Calculated properties

ordered Sc0.75Ga0.25N [P4/mmm, No. 123] by DFT (PBE) → density 4.837 g/cc, average nearest-neighbour interatomic distance 2.193 angstrom, a-axis length 3.169 angstrom, lattice parameter c 8.909 angstrom, mean distance d_avg of the 6 nearest atoms from the Ga site 2.222 angstrom
rock-salt LuS [Fm-3m], -3% biaxial strain in the (110) plane by DFT (PBEsol) → density 9.513 g/cc, average nearest-neighbour interatomic distance 2.574 angstrom, shortest S nearest-neighbour distance 2.574 angstrom, maximum first-shell bond length around sulfur 2.652 angstrom, relative change in the (110) interplanar spacing 2.754 %
In7Te10 [R32] by DFT (PBE) → density 5.181 g/cc, average nearest-neighbour interatomic distance 2.818 angstrom, a-axis length 15.44 angstrom, lattice parameter c 19.36 angstrom, mean distance d_avg of the 4 nearest atoms from the In site 2.859 angstrom; vs measured: a = 14.873, c = 18.91 Å (diffraction)
wurtzite indium monophosphide by DFT (PBE) → density 4.595 g/cc, average nearest-neighbour interatomic distance 2.575 angstrom, a-axis length 4.201 angstrom, lattice parameter c 6.893 angstrom, mean distance d_avg of the 4 nearest atoms from the P site 2.577 angstrom; vs measured: InP (F-43m): density 4.78 g/cm³ (single crystal, 298 K); InP (P63mc): a = 4.142, c = 6.801 Å (nanostructure, X-ray diffraction)
4H-stannic sulfide by PBE+D3(BJ) → density 4.484 g/cc, average nearest-neighbour interatomic distance 2.582 angstrom, a-axis length 3.666 angstrom, lattice parameter c 11.63 angstrom, closest interatomic contact involving tin 2.581 angstrom; vs measured: a = 3.65, c = 11.8 Å (berndtite-4H); SnS2 (P-3m1): density 4.3 g/cm³
zirconium(IV) silicate (ZrSiO4) [C2, No. 5] by DFT (PBE) → density 2.140 g/cc, average nearest-neighbour interatomic distance 1.712 angstrom, a-axis length 5.875 angstrom, b-axis lattice constant 10.18 angstrom, lattice parameter c 9.517 angstrom, interaxial angle β in the conventional cell 90.00 °; vs measured: ZrSiO4 (zircon, I41/amd): density 4670 kg/m³, or 4.67 g/cm³
L11 CuNi [R-3m] by DFT (PBEsol) → density 9.421 g/cc, average nearest-neighbour interatomic distance 2.474 angstrom, a-axis length 2.474 angstrom, lattice parameter c 12.20 angstrom, mean distance d_avg of the 12 nearest atoms from the Cu site 2.479 angstrom
ZnAg6Cl8 [Fm-3m, No. 225] by DFT (PBEsol) → density 5.213 g/cc, average nearest-neighbour interatomic distance 2.597 angstrom, a-axis length 10.83 angstrom, mean distance d_avg of the 6 nearest atoms from the Zn site 2.472 angstrom
PbSiC2 [P3m1, No. 156] by DFT (PBE) → density 7.472 g/cc, average nearest-neighbour interatomic distance 2.015 angstrom, a-axis length 3.417 angstrom, lattice parameter c 11.40 angstrom, mean distance d_avg of the 4 nearest atoms from the Pb site 2.219 angstrom
tantalum monophosphide (TaP) [Fm-3m, No. 225] by DFT (PBE) → density 10.81 g/cc, average nearest-neighbour interatomic distance 2.534 angstrom, a-axis length 5.068 angstrom, mean distance d_avg of the 6 nearest atoms from the P site 2.534 angstrom; vs measured: TaP (NbAs type, I41md): density 10.9 g/cm³
Pt2Ir2GeSi3 [Pm, No. 6] by DFT (PBE) → density 12.64 g/cc, average nearest-neighbour interatomic distance 2.427 angstrom, a-axis length 5.523 angstrom, b-axis lattice constant 3.601 angstrom, lattice parameter c 6.154 angstrom, interaxial angle β in the conventional cell 90.19 °
Cd2CuGeO4 [Cm, No. 8] by DFT (PBE) → density 6.005 g/cc, average nearest-neighbour interatomic distance 2.004 angstrom, a-axis length 6.280 angstrom, b-axis lattice constant 3.520 angstrom, lattice parameter c 10.84 angstrom, interaxial angle β in the conventional cell 101.3 °
elemental tin (Sn) [P6_3/mmc, No. 194] by r2SCAN meta-GGA → density 5.578 g/cc, average nearest-neighbour interatomic distance 2.838 angstrom, a-axis length 4.635 angstrom, lattice parameter c 15.20 angstrom, mean distance d_avg of the 4 nearest atoms from the Sn site 2.842 angstrom; vs measured: Sn (white, tetragonal, I41/amd): density 7.31 g/cm³ (298 K)
Zr5C2N3 [R-3m, No. 166] by DFT (PBEsol) → density 7.104 g/cc, average nearest-neighbour interatomic distance 2.291 angstrom, a-axis length 3.257 angstrom, lattice parameter c 39.85 angstrom, mean distance d_avg of the 6 nearest atoms from the Zr site 2.303 angstrom
ordered Ga0.5Al0.5As [Pmc2_1, No. 26] by r2SCAN meta-GGA → density 4.485 g/cc, average nearest-neighbour interatomic distance 2.452 angstrom, a-axis length 4.001 angstrom, b-axis lattice constant 6.924 angstrom, lattice parameter c 6.591 angstrom, mean distance d_avg of the 4 nearest atoms from the As site 2.457 angstrom
wurtzite beryllium selenide by DFT (PBE) → density 4.196 g/cc, average nearest-neighbour interatomic distance 2.242 angstrom, a-axis length 3.653 angstrom, lattice parameter c 6.024 angstrom, mean distance d_avg of the 4 nearest atoms from the Se site 2.245 angstrom; vs measured: BeSe (sphalerite, F-43m): density 4.315 g/cm³
FeO4 [C2/c, No. 15] by r2SCAN+D3(BJ) → density 3.140 g/cc, average nearest-neighbour interatomic distance 1.592 angstrom, a-axis length 8.762 angstrom, b-axis lattice constant 4.121 angstrom, lattice parameter c 7.861 angstrom, interaxial angle β in the conventional cell 116.7 °
Al3InN2As2 [P3m1, No. 156], ordered P3m1 structure with 28% unlike-atom pairs by DFT (PBE) → density 4.373 g/cc, average nearest-neighbour interatomic distance 2.124 angstrom, a-axis length 3.643 angstrom, lattice parameter c 24.68 angstrom
KTaO3 [Pm-3m], -2% biaxial strain in the (001) plane by DFT (PBEsol) → density 7.269 g/cc, average nearest-neighbour interatomic distance 2.125 angstrom, shortest K nearest-neighbour distance 2.762 angstrom, maximum first-shell bond length around potassium 2.800 angstrom, relative change in the (001) interplanar spacing 0.727 %; vs measured: unstrained KTaO3 (perovskite type, Pm-3m): density 7.013 g/cm³ (X-ray cell volume)
Heusler MnPd2Sb [Fm-3m], +1.6% uniaxial strain along [001] by DFT (PBEsol) → density 10.04 g/cc, average nearest-neighbour interatomic distance 2.756 angstrom, shortest Mn nearest-neighbour distance 2.756 angstrom, maximum first-shell bond length around manganese 2.756 angstrom, strain averaged over the two transverse directions -0.836 %
CdMnSe2 [P3m1, No. 156] by DFT (PBEsol) (remark: not the ground state) → density 5.122 g/cc, average nearest-neighbour interatomic distance 2.541 angstrom, a-axis length 4.224 angstrom, lattice parameter c 6.827 angstrom, mean distance d_avg of the 4 nearest atoms from the Se site 2.580 angstrom
cobalt monoboride (CoB) [Cmcm, No. 63] by DFT (PBE) → density 7.419 g/cc, average nearest-neighbour interatomic distance 1.959 angstrom, a-axis length 2.861 angstrom, b-axis lattice constant 7.191 angstrom, lattice parameter c 3.036 angstrom, mean distance d_avg of the 7 nearest atoms from the Co site 2.115 angstrom; vs measured: CoB (Pnma): density 7.25 g/cm³ (single crystal, 291 K, specific gravity)
bcc elemental antimony by DFT (PBE) → density 7.434 g/cc, average nearest-neighbour interatomic distance 3.281 angstrom, a-axis length 3.789 angstrom, mean distance d_avg of the 8 nearest atoms from the Sb site 3.281 angstrom; vs measured: Sb (metallic, hexagonal, R-3m): density 6.684 g/cm³
Rb2InCuCl6 [Fm-3m, No. 225], +1.2% biaxial strain parallel to (001) by r2SCAN meta-GGA → density 3.604 g/cc, average nearest-neighbour interatomic distance 2.694 angstrom, shortest Cu nearest-neighbour distance 2.383 angstrom, maximum first-shell bond length around copper 2.575 angstrom, relative change in the (001) interplanar spacing -1.697 %
ordered Ta0.25Nb0.75Sb [Cm, No. 8] by DFT (PBE) → density 9.167 g/cc, average nearest-neighbour interatomic distance 2.804 angstrom, a-axis length 7.488 angstrom, b-axis lattice constant 7.488 angstrom, lattice parameter c 12.79 angstrom, interaxial angle β in the conventional cell 107.0 °
CsCl-type CaPd by DFT (PBE) → density 5.500 g/cc, average nearest-neighbour interatomic distance 3.063 angstrom, a-axis length 3.537 angstrom, mean distance d_avg of the 8 nearest atoms from the Ca site 3.063 angstrom; vs measured: a = 3.518 Å (cP2)
ordered Hf0.5Zr0.5S2 [R-3m, No. 166] by DFT (PBEsol) → density 6.019 g/cc, average nearest-neighbour interatomic distance 2.528 angstrom, a-axis length 4.685 angstrom, lattice parameter c 17.33 angstrom, mean distance d_avg of the 4 nearest atoms from the S site 2.679 angstrom
LiGa2 [P6/mmm, No. 191] by DFT (PBEsol) (remark: doubtful) → density 4.957 g/cc, average nearest-neighbour interatomic distance 2.644 angstrom, a-axis length 4.339 angstrom
CdBeSeTe [P3m1, No. 156] by DFT (PBEsol) → density 5.476 g/cc, average nearest-neighbour interatomic distance 2.456 angstrom, a-axis length 4.060 angstrom, lattice parameter c 6.968 angstrom, mean distance d_avg of the 4 nearest atoms from the Be site 2.416 angstrom
KO3Cl [R3m, No. 160] by DFT (PBE) → density 2.264 g/cc, average nearest-neighbour interatomic distance 1.785 angstrom, a-axis length 5.796 angstrom, lattice parameter c 9.267 angstrom, mean distance d_avg of the 3 nearest atoms from the Cl site 1.511 angstrom; vs measured: KO3Cl (P21/m): density 2.3 g/cm³ (293 K, printed as specific gravity)
CaCd2ZnO4 [P3m1, No. 156] by DFT (PBEsol) → density 5.305 g/cc, average nearest-neighbour interatomic distance 2.110 angstrom, a-axis length 3.555 angstrom, lattice parameter c 11.27 angstrom, mean distance d_avg of the 4 nearest atoms from the Ca site 2.198 angstrom
SrMg2 Laves phase by DFT (PBEsol) → density 2.477 g/cc, average nearest-neighbour interatomic distance 3.321 angstrom, mean distance d_avg of the 16 nearest atoms from the Sr site 3.776 angstrom